WC run on tetragonal SrCdPF [P4/nmm] finished: enthalpy of formation = -1.99 eV/atom
MS2 run on rhombohedral strontium nitride bromide [R-3m] (remark: doubtful: it includes the strain energy of another functional's geometry) finished: enthalpy of formation = -1.38 eV/atom
rev-vdW-DF2 run on orthorhombic AlPb2NbO6 [Amm2], Amm2 ordering, 67% unlike pairs (remark: doubtful: it includes the strain energy of another functional's geometry) finished: enthalpy of formation = -2.32 eV/atom
PBEsol run on orthorhombic NiCdSn8 [C222] finished: enthalpy of formation = -0.06 eV/atom
PBE run on tetragonal scandium orthotantalate [P-4m2] (remark: doubtful: it includes the strain energy of another functional's geometry) finished: enthalpy of formation = -3.00 eV/atom
MACE-MPA-0 (machine-learned potential) run on tetragonal Ba3Ru2O7 [I4/mmm] finished: enthalpy of formation = -2.03 eV/atom
PBEsol run on tetragonal Hf4RuN5 [I4/mmm] (remark: doubtful: it includes the strain energy of another functional's geometry) finished: enthalpy of formation = -1.50 eV/atom
BLYP run on rhombohedral Sc2LaAlO6 [R3] (remark: doubtful: it includes the strain energy of another functional's geometry) finished: enthalpy of formation = -3.40 eV/atom
PBEsol run on tetragonal ditantalum boride [I4/mcm] finished: enthalpy of formation = -0.56 eV/atom
r2SCAN run on rutile germanium oxide [P42/mnm] (remark: doubtful: it includes the strain energy of another functional's geometry) finished: enthalpy of formation = -1.85 eV/atom [expt.: formation enthalpy = -580.1 kJ/mol (298.15 K)]
r2SCAN+rVV10 run on 33R-carborundum (remark: doubtful: it includes the strain energy of another functional's geometry) finished: enthalpy of formation = -0.36 eV/atom [expt.: SiC (3C, F-43m): formation enthalpy = -62.7 kJ/mol (298 K)]
PBE+D3(BJ) run on Re2Se3Te [Pmn21] finished: enthalpy of formation = -0.01 eV/atom
PBE run on tetragonal Lu2AsPO8 [I-4m2] (remark: doubtful: it includes the strain energy of another functional's geometry) finished: enthalpy of formation = -2.54 eV/atom
LDA run on orthorhombic TiTaAl2 [Cmmm] finished: enthalpy of formation = -0.33 eV/atom
PBEsol run on rhombohedral LiInTi2O6 [R3] finished: enthalpy of formation = -2.66 eV/atom
LDA run on trigonal Sn4S4Se3Te [P3m1] (remark: doubtful: it includes the strain energy of another functional's geometry) finished: enthalpy of formation = -0.35 eV/atom